First-principles data

Experiment gives CoTiO3 (R-3) a highest zone-centre phonon of 695 cm⁻¹ (powder, Raman spectroscopy). PBE+D3 predicts that CoTiO3 in R-3 (remark: D3 may have made this false; without LO-TO splitting) has a highest phonon wavenumber at q = 0 (without LO–TO splitting) of 649 1/cm.
Experiment gives RbCoF3 (Pm-3m) a highest zone-centre phonon of 372.6 cm⁻¹ (infrared reflectivity fit). r2SCAN predicts that perovskite rubidium cobalt trifluoride (remark: without LO-TO splitting) has a highest phonon wavenumber at q = 0 (without LO–TO splitting) of 384 1/cm.
Experimentally, CaMoO4 (I41/a) has a highest zone-centre phonon of 877 cm⁻¹ (Raman spectroscopy). vdW-DF3-opt2 predicts that scheelite-type CaMoO4 in I41/a (remark: without LO-TO splitting) has a highest phonon wavenumber at q = 0 (without LO–TO splitting) of 866 1/cm.
LDA gives bismuthinite (bismuth trisulfide) (remark: without LO-TO splitting) a highest phonon wavenumber at q = 0 (without LO–TO splitting) of 291 1/cm.
optB88-vdW predicts that RbClO3 in R3m (remark: without LO-TO splitting) has a highest phonon wavenumber at q = 0 (without LO–TO splitting) of 861 1/cm.
In experiments on NaNO2 (Imm2), the highest zone-centre phonon is 1320 cm⁻¹ (ferroelectric, 298 K, A1 internal mode nu1, only TO modes listed). PET-OMat, harmonic, on a structure that the potential relaxed and DFT didn't gives sodium nitrite (NaNO2) in #44 (remark: without LO-TO splitting) a highest phonon wavenumber at q = 0 (without LO–TO splitting) of 1310 1/cm.
When BiMnO3 (C2/c) is measured, the highest zone-centre phonon is 637.4 cm⁻¹ (300 K, Raman scattering). r2SCAN+D4 predicts that bismuth manganese trioxide (BiMnO3) in #15 (remark: without LO-TO splitting) has a highest phonon wavenumber at q = 0 (without LO–TO splitting) of 555 1/cm.
PBE gives stannite-type CCoTS (remark: without LO-TO splitting) a highest phonon wavenumber at q = 0 (without LO–TO splitting) of 314 1/cm.
When SrF2 (Fm-3m) is measured, the highest zone-centre phonon is 383 cm⁻¹ (fluorite, 300 K). BEEF-vdW gives cubic strontium difluoride in #225 (remark: without LO-TO splitting) a highest phonon wavenumber at q = 0 (without LO–TO splitting) of 266 1/cm.
In experiments on Sn4As3 (R3m), the highest zone-centre phonon is 178 cm⁻¹ (single crystal, polarized Raman). PBE+D3 gives Sn4As3 in #166 (remark: without LO-TO splitting) a highest phonon wavenumber at q = 0 (without LO–TO splitting) of 167 1/cm.
Measurements on AlP (F-43m) find a zone-centre TO phonon of 13.2 THz. BLYP gives zinc-blende aluminium phosphide (remark: without LO-TO splitting) a highest phonon wavenumber at q = 0 (without LO–TO splitting) of 413 1/cm.
Experiment gives CrBr3 (R-3) a highest zone-centre phonon of 278 cm⁻¹ (rhombohedral BiI3 type, single crystal, Raman spectroscopy). revPBE+D3 gives CrBr3 in R-3 (remark: D3 may have made this false; without LO-TO splitting) a highest phonon wavenumber at q = 0 (without LO–TO splitting) of 296 1/cm.
When CaWO4 (I41/a) is measured, the highest zone-centre phonon is 912 cm⁻¹ (scheelite, quoted from earlier observation). revTPSS gives scheelite calcium tungsten oxide (remark: without LO-TO splitting) a highest phonon wavenumber at q = 0 (without LO–TO splitting) of 905 1/cm.
r2SCAN0 gives lithium trivanadate (LiV3O8) in #11 (remark: without LO-TO splitting) a highest phonon wavenumber at q = 0 (without LO–TO splitting) of 1139 1/cm.
As measured, NiTiO3 (R-3) has a highest zone-centre phonon of 705 cm⁻¹ (powder, Raman spectroscopy). revPBE gives ilmenite-type nickel titanium oxide (remark: without LO-TO splitting) a highest phonon wavenumber at q = 0 (without LO–TO splitting) of 641 1/cm.
LDA gives Al2W3O12 in Pbcn (remark: without LO-TO splitting) a highest phonon wavenumber at q = 0 (without LO–TO splitting) of 1059 1/cm.
Experiment gives CuCrO2 (R-3m) a highest zone-centre phonon of 703 cm⁻¹ (3-layer polytype, powder, Raman). LAK gives copper(I) chromite (CuCrO2) in #166 (remark: without LO-TO splitting) a highest phonon wavenumber at q = 0 (without LO–TO splitting) of 685 1/cm.
In the lab, AlAs (F-43m) shows a highest zone-centre phonon of 363 cm⁻¹ (zinc blende, Raman). HSE06+D3 predicts that aluminium arsenide (AlAs) (remark: without LO-TO splitting) has a highest phonon wavenumber at q = 0 (without LO–TO splitting) of 376 1/cm.